Compound	Symmetry	System	Method	Calculated band gap [eV]	experiment
PtNiCu2Al6	Cm	(010) surface, 6.2 Å film	HSE06 hybrid DFT	0.0	-
Nb4 Ta1 Ti4	No. 42	-	HSE06 hybrid DFT	0.0	-
Cd5Se3Te2	R3m	-	AM05	0.2	CdSe0.6Te0.4 (hexagonal, P63mc): band gap 1.55 eV (film, optical absorption)
Au3 In1 Sb2(100) surface	No. 139	4.0 Å thick film	BEEF-vdW	0.0	-
Hf3 Se6 Sn1 Te2	No. 8	two-dimensional structure, 2 layers thick	rev-vdW-DF2	0.0	-
B3 Br1 Cl2 O9 Sn6	No. 146	-	HSE06 hybrid DFT	3.6	-
Ga5 Hf1 Mg2(100) surface	No. 139	8.0 Å thick film	HSE06 hybrid DFT	0.0	-
Ag1 O1 Se1 Y1(11-20) surface	No. 166	7.9 Å thick film	r2SCAN meta-GGA	1.5	-
Ge1 Os1 Sc1(10-10) surface	No. 189	12.0 Å thick film	HSE06 hybrid DFT	0.0	-
Ca2 Mg1 N1 Zn1	No. 123	-	r2SCAN meta-GGA	0.0	-
In1 Se2 Y1(11-20) surface	No. 160	8.1 Å thick film	r2SCAN meta-GGA	1.8	-
Au2 Mg1 Sc1(110) surface	No. 225	7.0 Å thick film	HSE12s	0.0	-
Co2 Pt1(100) surface	No. 62	5.1 Å thick film	HSE03	0.0	-
Au1 Cu4	No. 87	-	HISS	0.0	-
Co1 Mo3 Ta6 W2	No. 71	-	GGA-PBEsol	0.0	-
copper germanide	No. 221	-	GGA-PBEsol	0.0	-
S1 Te5 Zn6	No. 157	-	DD-r²SCANH	2.2	-
Ge1 Pt12 Si3	No. 111	-	HSE12s	0.0	-
Cu1 Hf1 Mo1 Ti1	No. 99	-	r²SCAN+SOC	0.0	-
InGa4AsSb4	Cm	(010) surface, 8.6 Å film	HSE06 hybrid DFT	1.3	-
Ag2 Al2 S3 Te1	No. 5	-	r2SCAN meta-GGA	2.1	-
Ga2 O6 Sr3(101) surface	No. 139	3.8 Å thick film	HSE06 hybrid DFT	3.5	-
C1 Sb1 Ti2(11-20) surface	No. 166	9.6 Å thick film	rev-vdW-DF2	0.0	-
Be1 S1 Se2 Zn2(100) surface	No. 44	5.7 Å thick film	sX-LDA	2.6	-